Task: estimate the WC result for half-Heusler ZrRuTe (+2.4% uniaxial deformation along [111]).
Answer: average volume per atom 21 Å³/atom

Task: estimate the DFT (r2SCAN) result for potassium hexahydridosilicate (space group Fm-3m) (remark: without LO-TO splitting).
Answer: top zone-centre optical mode 1819 1/cm
As measured, it has a highest zone-centre phonon of 1739 cm⁻¹ (powder, Raman).

Q: What does HISS give for GdGaAl3 (space group Fmm2)?
A: The average volume per atom is 19 Å³/atom.

Task: estimate the MACE-MPA-0 (machine-learned potential) result for K2MgGeS4 (space group I-42m).
Answer: average volume per atom 25 Å³/atom

Q: What does PET-OMAD-S+D3(BJ) (machine-learned potential) give for cadmium gallium selenide (space group P-42m) (remark: without LO-TO splitting)?
A: The top zone-centre optical mode is 267 1/cm.
In experiments on CdGa2Se4 (I-4), the highest zone-centre phonon is 257 cm⁻¹ (single crystal, room-temperature Raman).

Q: What does DFT (r2SCAN) give for ScHfTi2N4 (space group P2/m)?
A: The room-temperature resistivity is 21 micro-ohm cm.

Q: What does DFT-PBEsol give for ordered Hf0.5Zr0.5As0.5P0.5 (space group R3m)?
A: The elastic constant C13 is 106.2 GPa, the elastic constant C33 is 244.3 GPa, the elastic constant C44 is 123.7 GPa, the polycrystalline Poisson's ratio ν (Hill average) is 0.251, the polycrystalline longitudinal elastic wave velocity vl is 5.502 km s⁻¹ and the S-wave velocity of the polycrystalline material is 3.171 km s⁻¹.

Q: What does DFT (r2SCAN) give for Zn2PBr (space group I-42d)?
A: The lattice parameter a is 5.708 Å, the unit cell dimension c is 11.51 Å, the mass density is 4.281 g/cc and the mean nearest-neighbor separation is 2.387 Å.

Q: What does DFT-PBEsol give for Mn6ZnGaSn4 (space group P6/mmm) (remark: without LO-TO splitting)?
A: The top zone-centre optical mode is 290 1/cm.

Task: estimate the DFT-PBEsol result for TaGe (space group I41md) (on the lattice of TaP).
Answer: calculated energy band gap 0.0 eV

Q: What does DFT-PBEsol give for Ta2ZrMoP4 (space group P3m1)?
A: The incompressibility is 196 GPa.

Q: What does BLYP+D3(BJ)-ATM give for Sr2PtH4 (space group I4/mmm)?
A: The lowest zone-center optical phonon frequency (negative if imaginary) is 89.04 1/cm, the ⟨ε∞⟩ is 8.201 and the long-wavelength refractive index n∞ averaged over polarisation directions is 2.864.

Task: estimate the DFT (r2SCAN) result for MgAg2SnTe4 (space group I-4).
Answer: average volume per atom 34 Å³/atom

Q: What does r²SCAN+rVV10 give for Ca2NiPtGa (space group Imm2) (under 1.5 GPa)?
A: The average DOS within approximately ±0.2 eV of the Fermi level is 0.465 states/eV per atom.

Q: What does hybrid DFT (HSE06) give for RbHgScF6 (space group P312) (remark: without LO-TO splitting)?
A: The top zone-centre optical mode is 479 1/cm.

Q: What does DFT (r2SCAN) give for KCaSb (space group P6_3/mmc)?
A: The mass density is 3.462 g/cc, the mean nearest-neighbor separation is 3.338 Å, the lattice parameter a is 5.629 Å, the unit cell dimension c is 7.026 Å and the average distance from the Ca site to its 11 nearest neighbors is 3.540 Å.